Simulation summary

Nb<sub>3</sub>Mo<sub>2</sub>Ru (P4/mmm) by r2SCAN meta-GGA → density 9.64 g/cm³, energy above competing phases 23 meV/atom, cohesive energy 6.36 eV/atom, states at Fermi level 0.75 per eV per atom
Sr<sub>16</sub>Co<sub>7</sub>ScNb<sub>8</sub>O<sub>48</sub> (Fm-3m) by r2SCAN+U → shear modulus 114 GPa, Young's modulus 284 GPa
Ag<sub>3</sub>PSe<sub>4</sub> (Pmn2<sub>1</sub>) by r2SCAN+rVV10 → density 5.86 g/cm³, energy above competing phases 15 meV/atom, cohesive energy 3.12 eV/atom
Y<sub>6</sub>CuBi<sub>2</sub> (P-62m), without spin polarization by r2SCAN meta-GGA → formation energy -0.53 eV/atom
HoZrAl<sub>4</sub> (F-43m), (110) slab by r2SCAN meta-GGA → surface energy 1.64 J/m2
CaCuSF (P4/nmm) by an estimate of Ce³⁺'s light (r2SCAN+U ΔSCF and a learned potential's force constants) → estimated Stokes shift of Ce³⁺ 0.18 eV, estimated width of each of Ce³⁺'s two emission bands at 300 K 165 meV
vulcanite CuTe (Pmmn) by rev-vdW-DF2 → volume 22.7 Å³/atom; vs experiment: volume 21.37 Å³/atom (diffraction)
Ba2SnSb3 (Pm) by r2SCAN+rVV10 → volume 35.2 Å³/atom
BaAs3 (C2/m) by HSE06 hybrid DFT → calculated band gap 0.00 eV
In<sub>2</sub>AsSe (P4/mmm) by r2SCAN+rVV10 (remark: 63% if the elements aren't told apart) → share of the equilibrium shape on its main form of face 43 %
InAsTe<sub>3</sub> (R3m) by vdW-DF-cx → volume 28.6 Å³/atom
NiAu<sub>3</sub>O<sub>6</sub> (Cmmm) by r2SCAN meta-GGA → density 9.56 g/cm³, energy above competing phases 251 meV/atom, cohesive energy 3.33 eV/atom, states at Fermi level 0.29 per eV per atom
Cs3GaO3 (P21/c) by an optimally tuned hybrid (PBE-based, with a spin-orbit correction) → calculated excess of the least direct gap over the band gap, by the optimally tuned hybrid 0.01 eV
ordered Mg<sub>0.5</sub>Cd<sub>0.5</sub>Te (P-4m2), Na in an interstitial position (Na<sub>i</sub>) by r2SCAN+rVV10 (remark: may include the filling of a band) → binding energy of one added Na atom -0.57 eV, voltage for one added Na atom -0.57 V
Tm<sub>7</sub>IrS<sub>5</sub> (Cmc2<sub>1</sub>) by r2SCAN meta-GGA → formation energy -1.92 eV/atom
SnIBr (Pnma) by r2SCAN+rVV10 → volume 34.2 Å³/atom
BeGeN2 (Pna21) by a search for surface states (r2SCAN) (remark: may differ on a face or cut of like energy) → calculated reach of empty surface states into the gap 0.89 eV, calculated reach of filled surface states into the gap 0.15 eV, calculated part of the gap that surface states fill 1.05 eV
SrTiTeO<sub>6</sub> (P312) by r2SCAN meta-GGA → density 4.76 g/cm³, energy above competing phases -39 meV/atom, cohesive energy 5.32 eV/atom
alpha-MoO<sub>3</sub> (Pnma) by r2SCAN+U → calculated least direct gap 3.30 eV; vs experiment: MoO3 (orthorhombic alpha-MoO3, Pnma): smallest direct gap 3.2 eV (nanostructure, diffuse reflectance spectroscopy)
Rh36IrSn23 (R3) by r2SCAN meta-GGA → formation energy -0.30 eV/atom
thoreaulite (SnTa<sub>2</sub>O<sub>6</sub>), vacant Ta site (Va<sub>Ta</sub>) by the study of a defect (r2SCAN, against HSE06's band edges, with one trapped carrier's self-interaction removed) → defect's formation energy in mid-gap, under the growth that favours it 3.34 eV, defect's formation energy in mid-gap on its cheapest site, under the growth that favours it 3.34 eV
BaSe2S (P-421m) by HSE06 hybrid DFT → calculated least direct gap 2.02 eV, calculated band gap with spin-orbit coupling 1.85 eV
HfTa<sub>2</sub>Te<sub>6</sub> (C2/m) by r2SCAN+D4 → net magnetic moment 0.00 μB/atom
CoCrO4 (Cmcm) by r2SCAN+U → net magnetic moment 0.00 μB/atom